Computed values

Q: What does SevenNet-l3i5 (machine-learned potential) give for Nb3Te4 in P63/m?
A: The volume is 26.5 Å³ per atom.
Measurements on it find a volume of 25.69 Å³/atom (diffraction).

Task: estimate the DFT-PBEsol result for the (001) facet of Fe-Co compound Fe4Co in I4/mmm (7.0 Å thick film).
Answer: mean distance to the nearest neighbour 2.418 Å, distance between the film's outermost nuclei 5.574 Å and shortest distance between two atoms 2.415 Å

Q: What does DFT-PBEsol give for tungsten iridium oxide (WIrO4) in Cmmm?
A: The bulk modulus is 293 GPa.

Q: What does DFT (LDA) give for silicon?
A: The volume is 20.0 Å³ per atom.
Measurements on Si (Fd-3m) find a volume of 20.02 Å³/atom (298 K, diffraction).